formula & space group & system & functional & remark & phonon thermal conductivity along the c-axis at room temperature [W/m·K] & measured \\
\hline
rhombohedral ordered In0.5GaAl0.5O3 & R-3, rhombohedral & at 5 GPa & r²SCAN & doubtful & 7.762 & - \\
trigonal ordered ZnS0.625Te0.375 & P3m1, trigonal & - & r²SCAN & doubtful & 6.251 & - \\
Cd4HgSeTe4 & R3m & - & GGA-PBEsol & doubtful: two programs disagree under PBEsol & 1.497 & - \\
tetragonal AlB2N2P & I-4m2, tetragonal & at 5 GPa & GGA-PBEsol & doubtful: two programs disagree under PBEsol & 69.19 & - \\
tetragonal MgPb2S2Se & I4/mmm, tetragonal & at 4 GPa & GGA-PBEsol & doubtful & 2.549 & - \\
tetragonal CuGa3Sb2Te2 & P-4m2, tetragonal & - & GGA-PBEsol & doubtful & 13.85 & - \\
r-boron nitride & R3m, rhombohedral & at 4.5 GPa & r2SCAN+rVV10 & doubtful & 31.71 & BN (P63/mmc) at ambient pressure: thermal conductivity 3.3 W/(m K) (along c, 295 K, thermoreflectance) \\
rhombohedral ordered GaP0.6As0.2Sb0.2 & R3m, rhombohedral & - & r²SCAN & doubtful & 13.65 & - \\